DFT results

According to PET-OMAD-S (machine-learned potential), ordered YIn1.5Ga1.5N4 (space group P3m1) has a volume of 15 Å^3/atom.
According to r²SCAN+rVV10, the magnesium cadmium oxide Mg2CdO3 (space group P-3m1) (at 2 gigapascals) has a volume of 10 Å^3/atom.
At the HISS level, ordered cubic perovskite NbInPb2O6 shows a volume of 14 Å^3/atom.
At the r²SCAN+D3(BJ) level, the K-Na-Cd-Sn compound KNaCdSn (space group F-43m) shows a volume of 26 Å^3/atom.
At the PBEsol level, Lu2AgAsSe2 (space group I-4m2) shows a volume of 29 Å^3/atom.
According to r²SCAN+D3(BJ), Ga2InTeSSe (space group Cm) has a volume of 28 Å^3/atom.
At the PBEsol level, ordered CsLi2P0.5Sb0.5 (space group Pmm2) shows a volume of 27 Å^3/atom.
According to PBEsol, the calcium tungsten oxide CaWO4 (space group I4_1/a) (-2% uniaxial deformation along [001]) has a volume of 13 Å^3/atom. Experiment gives unstrained CaWO4 (I41/a) a volume of 13.03 Å³/atom (diffraction).
According to r²SCAN, the zinc indium selenide ZnIn2Se4 (space group P-42m) has a volume of 27 Å^3/atom. Experiment gives ZnIn2Se4 (I-4) a volume of 26.60 Å³/atom (diffraction).
At the B3PW91 level, TaTlKCsSe4 (space group I222) shows a volume of 37 Å^3/atom.
At the rigid-ion Morse (force field) level, MgZn2O3 (space group I4/mmm) (at 1.5 GPa) shows a volume of 9 Å^3/atom.
According to r²SCAN, CaInVF6 (space group P312) has a volume of 18 Å^3/atom.